Calculated properties

With optB88-vdW, we obtain for half-Heusler MnNiSb (F-43m) a v$_{L}$ of 4.80 km s⁻¹, a shear sound velocity of 2.50 km s⁻¹ and a Θ$_{D}$ of 323 K. When it is measured, the Debye temperature is 312 K (bulk value, inelastic neutron scattering). With GGA-PBEsol, we obtain for LiSn$_{2}$As$_{2}$ (lithium tin arsenide) (#166) a v$_{L}$ of 3.49 km s⁻¹, a shear sound velocity of 1.96 km s⁻¹ and a Θ$_{D}$ of 225 K. Calculations on β-GaS (P63/mmc) with PBE+D3 yield a v$_{L}$ of 4.01 km s⁻¹, a shear sound velocity of 2.34 km s⁻¹ and a Θ$_{D}$ of 255 K. In the lab, it shows a Debye temperature of 215 K (hexagonal). With r2SCAN+D4, we obtain for zinc blende AlP a v$_{L}$ of 8.26 km s⁻¹, a shear sound velocity of 4.68 km s⁻¹ and a Θ$_{D}$ of 562 K. Experimentally, it has a Debye temperature of 687 K (300 K). Calculations on α-Co (#194) with revPBE+D3 yield a v$_{L}$ of 6.52 km s⁻¹, a shear sound velocity of 3.60 km s⁻¹ and a Θ$_{D}$ of 544 K. As measured, Co (P63/mmc) has a longitudinal speed of sound of 5798 m/s (hcp, polycrystal), a transverse speed of sound of 3000 m/s and a Debye temperature of 445 K (compiled low-temperature limit). With r2SCAN+D4, we obtain for Nb$_{2}$CAs MAX phase (#194) a v$_{L}$ of 7.07 km s⁻¹, a shear sound velocity of 4.08 km s⁻¹ and a Θ$_{D}$ of 553 K. Measurements on it find a Debye temperature of 520 K (211 MAX phase, calorimetric). With r2SCAN+D3, we obtain for TiRh3 (Pm-3m) a v$_{L}$ of 6.52 km s⁻¹, a shear sound velocity of 3.68 km s⁻¹ and a Θ$_{D}$ of 505 K. In experiments on TiRh3 (Pm-3m), the Debye temperature is 526 K (calorimetric). Calculations on filled skutterudite LaFe$_{4}$Sb$_{12}$ with rev-vdW-DF2 yield a v$_{L}$ of 4.61 km s⁻¹, a shear sound velocity of 2.71 km s⁻¹ and a Θ$_{D}$ of 315 K. When LaFe4Sb12 (Im-3) is measured, the longitudinal speed of sound is 4.6 km/s (skutterudite, 298 K, 99% dense), the transverse speed of sound is 2.71 km/s (skutterudite, 298 K, 99% dense) and the Debye temperature is 305 K. Calculations on the Fe-Ga compound FeGa$_{3}$ (#136) with RPBE yield a v$_{L}$ of 5.19 km s⁻¹, a shear sound velocity of 3.08 km s⁻¹ and a Θ$_{D}$ of 396 K. Experiment gives it a Debye temperature of 382 K (single crystal, calorimetric, T^3 term of heat capacity below 3 K). With r²SCAN, we obtain for wurtzite BeO (#186) a v$_{L}$ of 12.2 km s⁻¹, a shear sound velocity of 7.42 km s⁻¹ and a Θ$_{D}$ of 1283 K. Measurements on it find a longitudinal speed of sound of 11.44 km/s (ceramic, 99.9% pure, 0.6% porosity), a transverse speed of sound of 7.279 km/s (wurtzite, 298 K, Hill average of single-crystal elastic constants, ultrasonic pulse) and a Debye temperature of 1173 K (approximate). Calculations on Ti$_{3}$AlC$_{2}$ MAX phase with PBE+D3 yield a v$_{L}$ of 9.03 km s⁻¹, a shear sound velocity of 5.64 km s⁻¹ and a Θ$_{D}$ of 800 K. Experimentally, it has a longitudinal speed of sound of 8.88 km/s (polycrystal, ultrasonic pulse-echo), a transverse speed of sound of 5440 m/s (312 MAX phase) and a Debye temperature of 760 K (from elastic constants, elastic measurements). Calculations on diamond cubic Si with vdW-DF3-opt2 yield a v$_{L}$ of 8.70 km s⁻¹, a shear sound velocity of 5.20 km s⁻¹ and a Θ$_{D}$ of 626 K. Experiment gives Si (Fd-3m) a longitudinal speed of sound of 8.98 km/s (cubic, 0 K), a transverse speed of sound of 5.34 km/s and a Debye temperature of 630 K (approximate value).